Computed values

| Crystal | Space group | Case | Theory | Remark | Result | expt. |
|---|---|---|---|---|---|---|
| (10-10)-oriented AuPd₂InSn₂ surface | P-3m1 | film thickness 7.9 Å | DFT-HSE06 | doubtful: it includes the strain energy of another functional's geometry | specific surface energy 0.56 J/m² | - |
| (001)-oriented monoclinic caesium tin chloride surface | - | film thickness 23.0 Å | DFT (LDA) | - | conduction band minimum below the vacuum level 3.65 eV | CsSnCl3 (Pm-3m): electron affinity 3.47 eV (film, IPES aligned with DFT DOS) |
| diamond cubic elemental tin | - | Fe_Sn, x_Fe = 6.25% | PBEsol+DMFT | - | largest persistent d-electron local moment in the paramagnet 2.707 Bohr magnetons; instantaneous d-shell moment (maximum over sites) 2.838 Bohr magnetons | - |
| TiPtTe4 | P-3m1 | Sb substituting for Te (next to 3 Ti), 1 in 16 | BEEF-vdW | - | ΔE_sub 0.85 eV | - |
| HfGe₂ (hafnium digermanide) | P6₂22 | - | DFT-HSE06 | - | theoretical Eg 0.00 eV | HfGe2 (Cmcm): band gap 0 eV (a metal, no gap) |
| (001)-oriented CsAu₂F₇ surface | C2/c | film thickness 6.3 Å | DFT-HSE06 | - | theoretical Eg 4.33 eV | - |
| K2PtH4 | P42/mnm | (100) surface, 8.3 Å film | HISS | - | theoretical lowest direct band-gap energy E_dir 4.445 eV | - |
| Cu2Al2S3Te | C2 | As substituting for Te, 1 in 4 | DFT-HSE06 | doubtful: it includes the strain energy of another functional's geometry | ΔE_sub 1.11 eV | - |
| AgBiW₂O₈ (silver bismuth tungstate) | C2/m | Biᵢ⁰, relative to the pure elements, supercell of 24 atoms | r2SCAN+D3(BJ) | doubtful: it includes the strain energy of another functional's geometry | ΔEf 3.41 eV | - |
| Cd₃Zn₃Te₂S₂Se₂ | Cm | - | DFT-HSE06 | - | theoretical Eg 1.22 eV | - |
| (100)-oriented FePd₆Zn₅ surface | C2/m | film thickness 13.0 Å | DFT-r2SCAN | - | nearest-neighbor distance averaged over all atoms 2.599 angstrom; film thickness (nucleus to nucleus) 11.09 angstrom; shortest interatomic distance d_min 2.550 angstrom | - |
| NiAs-type AlP | P63/mmc | - | optB88-vdW | doubtful | DOS within ~0.4 eV of EF 0.203 states/eV per atom | - |
| ThZn4 | I4/mmm | (100) surface, 8.4 Å film | DFT-PBEsol | - | DOS within ~0.2 eV of EF 0.796 states/eV per atom | - |
| TiTa | P4/mmm | - | HSE03 | - | theoretical Eg 0.00 eV | - |
| A15 Nb₃Pt | - | Y_Pt, 1 in every 8 substituted | DFT-r2SCAN | - | a 5.207 angstrom; average distance from the dopant site to its 12 nearest neighbors 2.990 angstrom; change in cell volume per atom 2.059 % | - |
| ordered ZnS₀.₂₅Se₀.₇₅ | P-4m2 | Al_Zn (next to 4 Se), 1 in every 16 substituted | r2SCAN+rVV10 | - | ΔE_sub 1.36 eV | - |